Computed values

compound, space group, system, theory, remark, result, experimental value
ZrSnTe4, "Cmmm, no. 65", -, DFT (PBEsol), -, average volume per atom 33.5 Å^3/atom, -
Y2ScAlO6, "P-6m2, no. 187", P = 3 GPa, DFT (PBEsol), -, hole effective mass mh* harmonically averaged over directions 1.381 m_0, -
ZrSiC2, "P3m1, no. 156", -, MACE-MPA-0 (machine-learned potential), -, elastic stiffness c44 12.99 GPa, -
ordered Ge0.25Si0.75O2, "Cmmm, no. 65", -, r²SCAN+D3(BJ)-ATM, -, calculated energy band gap 4.98 eV, -
In3ScO6, "R3, no. 146", -, RPBE, doubtful, hole effective mass mh* harmonically averaged over directions 2.063 m_0, -
SnAsSe, -, "2D sheet, lattice parameters set to GeAsSe values", r2SCAN meta-GGA, -, E_vac − E_VBM 5.42 eV, -
FeB2 (iron diboride), "P6/mmm, no. 191", [0001] axis strained uniaxially by -2.4%, DFT (PBEsol), -, average DOS within approximately ±0.2 eV of the Fermi level 0.605 states/eV per atom; mean Fermi velocity ⟨vF⟩ 3.589 10⁵ m/s; near-EF spin polarization -25.05 %; largest single-site spin moment (m_max) 0.468 Bohr magnetons; uniaxial normal stress (compression negative) -3.481 GPa, -
ordered SnS0.5Te0.5, "P4/mmm, no. 123", -, DFT (PBE), without LO-TO splitting, highest optical phonon frequency at Γ 96 1/cm, -
Ta5Ge3, I4/mcm, "+1.5% biaxial strain in the (001) plane, other dimensions held", DFT (PBEsol), -, average DOS within approximately ±0.4 eV of the Fermi level 0.391 states/eV per atom; strain energy 11.54 meV atom⁻¹; ⟨σ∥⟩ (tension positive) 7.058 GPa, -
α-NaFeO2-type SrHfN2, -, -, DFT (PBE), -, calculated minimum direct band gap 0.945 eV, -
B2 PdMn, Pm-3m, -, WC, not the ground state, net magnetization 2.22 Bohr magnetons per atom, -
ordered ZrGe0.5Si1.5, "C2, no. 5", -, DFT (PBEsol), -, ⟨d⟩ from the Zr site to its 10 NNs 2.834 Å, -
PbRuAs2, "R3m, no. 160", P = 4 GPa, PET-OMat-S (machine-learned potential), -, average volume per atom 24.5 Å^3/atom, -
Sn2GeSiO8, I-4, -, HSE06@PBE, -, calculated energy band gap 3.08 eV, -
PdNiSi, "F-43m, no. 216", -, DFT (PBEsol), -, average DOS within approximately ±0.2 eV of the Fermi level 0.576 states/eV per atom; mean Fermi velocity ⟨vF⟩ 6.996 10⁵ m/s, -
InAsAl2P4, "P3m1, no. 156", -, DFT-LDA, -, average volume per atom 21.5 Å^3/atom, -
AlGa2Sb3Te9, -, 2D sheet, DFT (PBEsol), -, calculated energy band gap 0.00 eV, -
GeBiGaSe4, "I-4m2, no. 119", -, DFT (PBEsol), -, total DOS at the Fermi energy 0.295 states/eV per atom, -
ZnTe, P6422, -, WC, -, calculated energy band gap 0.42 eV, ZnTe (F-43m): band gap 2.26 eV (298 K)
t-zirconium oxide, -, (001) plane strained biaxially by +2.4%, DFT (PBE), without LO-TO splitting, highest optical phonon frequency at Γ 600 1/cm, "unstrained ZrO2 (tetragonal, P42/nmc): highest zone-centre phonon 648 cm⁻¹ (powder, Raman spectroscopy)"
Co3NiSi8, "I4/mmm, no. 139", [110] axis strained uniaxially by +0.75%, r2SCAN meta-GGA, -, calculated energy band gap 0.00 eV, -
K6NbVSe8, "R3, no. 146", -, r2SCAN meta-GGA, -, electron band mass 1.41 m_0, -
LaScAl2O6, "I-42m, no. 121", -, DFT (PBE), -, electron band mass 1.39 m_0, -
cubic perovskite CaHfO3, Pm-3m, at 2 GPa, rVV10, -, electron band mass 0.48 m_0, -